{"compound": "Fr₂BaCl₄", "space_group": "I4/mmm, #139", "system": "with the lattice vectors of Fr₂PbCl₄", "method": "HSE06 hybrid DFT", "calculated Eg [eV]": 5.78}
{"compound": "Heusler TiCo2Al", "space_group": "Fm-3m", "method": "HSE06 hybrid DFT", "remark": "doubtful", "calculated Eg [eV]": 0.00}
{"compound": "ZnCdN12", "space_group": "P1", "method": "HSE06 hybrid DFT", "calculated Eg [eV]": 4.64}
{"compound": "Ti6TeSe3", "space_group": "Amm2", "method": "rMS-RPBEl", "calculated Eg [eV]": 0.00}
{"compound": "Ni₂AlGa", "space_group": "P4/mmm, #123", "method": "HSE06 hybrid DFT", "calculated Eg [eV]": 0.00}
{"compound": "Al₅As₄Sb", "space_group": "I-4m2, #119", "system": "uniaxial strain ∥ [001]: +1%", "method": "DD-RSH-CAM", "calculated Eg [eV]": 1.84}
{"compound": "magnesium telluride", "space_group": "F-43m, #216", "method": "DD-RSH-CAM", "calculated Eg [eV]": 3.62, "measured": "band gap = 3.6 eV"}
{"compound": "OsGa₃", "space_group": "P4₂/mnm, #136", "system": "biaxial ε∥ = -2.4%, (001) plane", "method": "GGA-PBEsol", "calculated Eg [eV]": 0.54}
{"compound": "HfAg5", "space_group": "P4/mmm", "method": "vdW-DF2", "calculated Eg [eV]": 0.00}
{"compound": "hexagonal cadmium sulphide", "system": "uniaxial strain ∥ [0001]: -2%", "method": "B3PW91", "calculated Eg [eV]": 2.54, "measured": "unstrained CdS (wurtzite, P63mc): band gap = 2.42 eV (at Γ)"}
{"compound": "InGaZnO4", "space_group": "R3m", "system": "+0.5% biaxial strain in the (10-10) plane", "method": "HSE06 hybrid DFT", "calculated Eg [eV]": 2.91, "measured": "unstrained InGaZnO4 (R-3m): band gap = 3.27 eV (powder, optical gap)"}
{"compound": "SrGaH₅", "space_group": "F-43m, #216", "system": "with the lattice vectors of BaGaH₅", "method": "HSE06 hybrid DFT", "calculated Eg [eV]": 3.81}